Computed values

GaLiSSe (Pmn2$_{1}$, orthorhombic), (100) face, 3.9 Å thick layer by GGA-PBE => E$_{vac}$ − E$_{VBM}$ 5.8 eV
CuF$_{4}$Na$_{2}$ (P2$_{1}$/c, monoclinic), (010) face, 4.6 Å thick layer by GGA-PBEsol => E$_{vac}$ − E$_{VBM}$ 5.5 eV
orthorhombic CaCl2 (Pnnm), (001) surface, 4.1 Å film by rSCAN => E$_{vac}$ − E$_{VBM}$ 8.4 eV
CrBr2 (C2/m), sheet, 4 layers by PBE+D3(BJ) (remark: not the ground state) => E$_{vac}$ − E$_{VBM}$ 4.7 eV
HT-clinoenstatite MgO$_{3}$Si, (001) face, 9.9 Å thick layer by HSE06@PBE => E$_{vac}$ − E$_{VBM}$ 7.5 eV
MgSnAs2 (R3m), (11-20) surface, 8.6 Å film by BLYP => E$_{vac}$ − E$_{VBM}$ 4.9 eV
Ge$_{3}$Si (P6$_{3}$mc, hexagonal), (10$\bar{1}$0) face, film thickness: 10.4 Å, termination: H by HSE06@PBE => E$_{vac}$ − E$_{VBM}$ 4.8 eV
CaMoO4 (I41/a), (001) surface, 8.3 Å film by LDA => E$_{vac}$ − E$_{VBM}$ 7.7 eV
BiSb$_{3}$Se$_{6}$, 2D sheet by GGA-PBEsol => E$_{vac}$ − E$_{VBM}$ 5.5 eV
Sb$_{2}$Te$_{3}$ (R$\bar{3}$m, rhombohedral), 2D sheet, number of layers: 2 by LDA => E$_{vac}$ − E$_{VBM}$ 4.1 eV
BaH2 (Pnma), (010) surface, 8.2 Å film by GGA-PBE => E$_{vac}$ − E$_{VBM}$ 3.6 eV
Sb$_{2}$Se$_{3}$ (Pnma, orthorhombic), 2D sheet, number of layers: 2 by LDA => E$_{vac}$ − E$_{VBM}$ 5.1 eV; vs lab value: Sb2Se3 (orthorhombic, Pbnm setting, Pnma): ionisation energy = 5.13 eV ((100) face, XPS valence band edge and secondary electron cut-off)
hexagonal InN, (10$\bar{1}$0) face, 15.3 Å thick layer by LDA => E$_{vac}$ − E$_{VBM}$ 5.3 eV
Ta2O5 (Cmmm), (010) surface, 6.5 Å film by WC => E$_{vac}$ − E$_{VBM}$ 5.6 eV
WZ AsIn, (10$\bar{1}$0) face, 15.1 Å thick layer by HSE => E$_{vac}$ − E$_{VBM}$ 5.2 eV; vs lab value: AsIn (F-43m): ionisation energy = 5.3 eV (photoemission threshold)
α-O$_{3}$W (P4/ncc, tetragonal), (100) face, 5.3 Å thick layer by GGA-PBE => E$_{vac}$ − E$_{VBM}$ 8.2 eV
ScZnInO4 (R3m), (11-20) surface, 3.4 Å film by LDA => E$_{vac}$ − E$_{VBM}$ 6.4 eV
CuInTe$_{2}$ (I$\bar{4}$2d, tetragonal), (110) face, 6.7 Å thick layer by GGA-PBEsol => E$_{vac}$ − E$_{VBM}$ 4.9 eV
MoS$_{3}$SeW (Cm, monoclinic), 2D sheet, thickness 1 layer by r2SCAN+D3(BJ) (remark: doubtful) => E$_{vac}$ − E$_{VBM}$ 6.1 eV
brucite (H$_{2}$MgO$_{2}$), 2D sheet, thickness 1 layer by r2SCAN+rVV10 => E$_{vac}$ − E$_{VBM}$ 4.8 eV
scheelite-type GeO$_{4}$Zr, (001) face, 8.0 Å thick layer by HSE06@PBE => E$_{vac}$ − E$_{VBM}$ 8.8 eV
Janus SSeSn (P3m1, trigonal), 2D sheet, number of layers: 4 by r2SCAN+rVV10 (remark: doubtful) => E$_{vac}$ − E$_{VBM}$ 6.7 eV
zinc-blende AlAs, (110) face, 8.0 Å thick layer by HSE => E$_{vac}$ − E$_{VBM}$ 5.9 eV; vs lab value: AlAs (F-43m): ionisation energy = 6 eV
monoclinic O$_{2}$Zr, (010) face, 10.5 Å thick layer by LDA => E$_{vac}$ − E$_{VBM}$ 4.0 eV
Ag$_{2}$NbO$_{6}$Ta (R$\bar{3}$, rhombohedral), (11$\bar{2}$0) face, 5.5 Å thick layer by LDA => E$_{vac}$ − E$_{VBM}$ 6.0 eV
MoSTe (Cm, monoclinic), 2D sheet, number of layers: 3 by r²SCAN (remark: doubtful) => E$_{vac}$ − E$_{VBM}$ 5.0 eV
In2TeS (Pmn21), (110) surface, 7.8 Å film by revTPSS => E$_{vac}$ − E$_{VBM}$ 5.4 eV
CN$_{4}$Si$_{2}$ (Aea2, orthorhombic), (100) face, 8.3 Å thick layer by LDA => E$_{vac}$ − E$_{VBM}$ 6.8 eV
N$_{2}$OSiTi (Cc, monoclinic), (010) face, 11.6 Å thick layer by GGA-PBEsol => E$_{vac}$ − E$_{VBM}$ 5.2 eV
MoS$_{5}$SeW$_{2}$, neutral S-on-W antisite (next to 5 S and 1 Se) in a sheet, 27-atom simulation cell by revPBE (remark: doubtful) => E$_{vac}$ − E$_{VBM}$ 5.1 eV
Li3Al2GaO6 (P31m), (10-10) surface, 4.6 Å film by r²SCAN => E$_{vac}$ − E$_{VBM}$ 6.3 eV
BiSb$_{5}$Se$_{3}$Te$_{6}$ (Cm, monoclinic), 2D sheet, number of layers: 2 by LDA => E$_{vac}$ − E$_{VBM}$ 5.2 eV